Calculated properties

Q: What does GGA-PBEsol give for PtNiCu2Al6 (P3m1)?
A: The volume is 14.7 Å³/atom.

Q: What does MACE-MPA-0 (machine-learned potential) give for Zr2AgAuIn4 (Amm2)?
A: The volume is 21.2 Å³/atom.

Q: What does MACE-MPA-0 (machine-learned potential) give for Ba2Ru3O8 (C2/m) ((001) plane strained biaxially by -1.2%)?
A: The volume is 15.3 Å³/atom.

Q: What does PET-OMAD-S (machine-learned potential) give for Pb6CdSnSe8 (P2/m)?
A: The volume is 27.3 Å³/atom.

Task: estimate the r2SCAN+SOC result for Mg4AuCu2Ga (R-3m).
Answer: volume 16.4 Å³/atom

Task: estimate the PET-OMat-S (machine-learned potential) result for Gd4SnPTe2 (Imma) (ordered C2/m structure with 46% unlike-atom pairs).
Answer: volume 29.1 Å³/atom

Q: What does BLYP give for ScBiO4 (Cmmm)?
A: The volume is 14.2 Å³/atom.

Task: estimate the DFT-LDA result for TcF6 (R-3) (at 1 GPa).
Answer: volume 11.4 Å³/atom

Q: What does PET-OMat-S (machine-learned potential) give for La2MnCuSi4 (Amm2)?
A: The volume is 19.0 Å³/atom.

Task: estimate the HSE result for HgSb2SeSCl2 (Cm) ((100) plane strained biaxially by +1%).
Answer: volume 31.4 Å³/atom

Task: estimate the GAM result for L10 VIr.
Answer: volume 13.8 Å³/atom
In experiments on VIr (P4/mmm), the volume is 13.79 Å³/atom (diffraction).

Q: What does MS0 give for BePbN2 (I-42d)?
A: The volume is 11.8 Å³/atom.

Q: What does HSE06+D3 give for C18H22Al2O4Se2 (P-1) (at 2 GPa)?
A: The volume is 9.7 Å³/atom.
Measurements on C18H22Al2O4Se2 (P-1) at ambient pressure find a volume of 11.39 Å³/atom (163 K, diffraction).

Task: estimate the LDA+U result for NbO2 (Fmm2).
Answer: volume 12.1 Å³/atom
Experiment gives NbO2 (I41/a) a volume of 11.72 Å³/atom (diffraction).

Q: What does MACE-MPA-0 (machine-learned potential) give for Sr3GeS (Pm-3m)?
A: The volume is 35.7 Å³/atom.

Q: What does EAM (force field) give for MoPt3Cu2 (P4/mmm)?
A: The volume is 13.8 Å³/atom.

Task: estimate the GGA-PBEsol result for HfWO5 (Pm) (-1% biaxial strain in the (001) plane).
Answer: volume 12.6 Å³/atom

Q: What does r²SCAN give for MoPt3 (P63/mmc)?
A: The volume is 15.3 Å³/atom.

Q: What does HSE give for ordered KTa0.75Nb0.25O3 (Im-3m)?
A: The volume is 12.7 Å³/atom.

Task: estimate the rSCAN result for ordered Mg0.4Cd0.6S (I-4m2).
Answer: volume 24.2 Å³/atom

Task: estimate the PET-MAD-S 1.6 (machine-learned potential) result for Ti3Al (Pm-3n).
Answer: volume 16.6 Å³/atom
In experiments on Ti3Al (P63/mmc), the volume is 16.72 Å³/atom (300 K, diffraction).

Q: What does r²SCAN give for UCu5 (F-43m)?
A: The volume is 14.0 Å³/atom.

Task: estimate the GGA-PBEsol result for ordered Mg0.5Hg0.5Se0.75S0.25 (Pm).
Answer: volume 26.6 Å³/atom

Q: What does r²SCAN give for Ag5FCl4 (I4/mmm)?
A: The volume is 21.3 Å³/atom.

Q: What does r2SCAN-L give for MgSnAs2O8 (C2/m)?
A: The volume is 12.3 Å³/atom.

Q: What does r²SCAN give for ordered Hf0.75Ti0.25P (P-6m2) (ordered P-6m2 structure with 50% unlike-atom pairs)?
A: The volume is 17.3 Å³/atom.

Q: What does PET-OMAD-S (machine-learned potential) give for In3Ag2Co2Sb3 (P3m1) (at a pressure of 4 GPa)?
A: The volume is 19.8 Å³/atom.

Q: What does OFR2 give for RbMg4PAs2 (P4/mmm)?
A: The volume is 24.6 Å³/atom.

Q: What does PET-OMat-S (machine-learned potential) give for Na2AgAuTe2 (P-6m2)?
A: The volume is 27.6 Å³/atom.

Task: estimate the r²SCAN result for ordered Ga0.5In0.5P0.75As0.25 (Cmm2) (P1 site ordering).
Answer: volume 23.5 Å³/atom

Q: What does GGA-PBEsol give for SrMg2Pt (Cmcm)?
A: The volume is 24.2 Å³/atom.

Task: estimate the PET-MAD-S 1.6 (machine-learned potential) result for Ni3N (P6322) (-2% uniaxial strain along [11-20]).
Answer: volume 9.6 Å³/atom